With SevenNet-0+D3(BJ) (machine-learned potential), we obtain for Zn-site Ag (AgZn) in Sr2ZnTeO6 [C2/m, No. 12] (1/4 substitution) an energy of substitution of 3.4 eV.
With DFT-r2SCAN, we obtain for a neutral vacant Si site (VSi) in Sr2MnSi2O7 [P-421m, No. 113] (supercell of 48 atoms) an average nearest-neighbor outward relaxation at the defect site of 0.611 Å and a maximum atomic displacement in the host lattice of 0.792 Å.
With HSE12s, we obtain for the (110) surface plane of Ba2IrAuGe [P4/nmm, No. 129] (slab thickness = 4.3 Å) a vacuum work function of 2.9 eV.
Calculations on a (10-10)-cut slab of KCoCl3 (approximately 12 Å thick, indexed in the ordered unit cell, with Cs on the outermost K sites) with SOGGA yield a vacuum work function of 4.1 eV.
With DFT-r2SCAN, we obtain for W4Ni9 [R-3m, No. 166] a ΔHf of 0.0 eV/atom.
Calculations on Ca-site Co (CoCa) in calcium metastannate [R-3, No. 148] (1/8 substitution) with DD-RSH-CAM yield a calculated largest energy gap near the Fermi level of 6.163 eV, a calculated HOMO-LUMO energy gap ΔEHL of 6.163 eV, a total spin moment ms of the cell of 3 μB and a maximum local spin moment of 2.805 μB. In the lab, undoped CaSnO3 (R-3) shows a band gap of 4.4 eV (powder, optical absorption).
Calculations on O-site N (NO) (site 1 of 3) in MgZn2O3 [Cc, No. 9] (1/18 substitution) with DFT-r2SCAN yield a total spin moment ms of the cell of 1 μB and a maximum local spin moment of 0.610 μB.
Calculations on a sheet of ReTe2 [P-1] (1 layer) with r²SCAN+D3(BJ) yield a CBM depth below vacuum of 3.7 eV.
With DFT-HSE06, we obtain for the (11-20) surface plane of AuInSb [P3m1, No. 156] (slab thickness = 8.1 Å) a calculated energy band gap of 0.0 eV.
With DFT-PBEsol, we obtain for a sheet of AsP3 (remark: doubtful) an IP of 5.7 eV.
With DFT-PBEsol, we obtain for the neutral O self-interstitial (O_i) in SrMnTeO6 [P312, No. 149] (supercell of 27 atoms) a total spin moment ms of the cell of 9 μB and a maximum local spin moment of 2.482 μB.
Calculations on a neutral Ta vacancy in HfTaSe4 [P-3m1] (36-atom cell) with rev-vdW-DF2 yield a density of electronic states g(E) within roughly 0.4 eV on either side of the Fermi level of 0.376 states/eV per atom.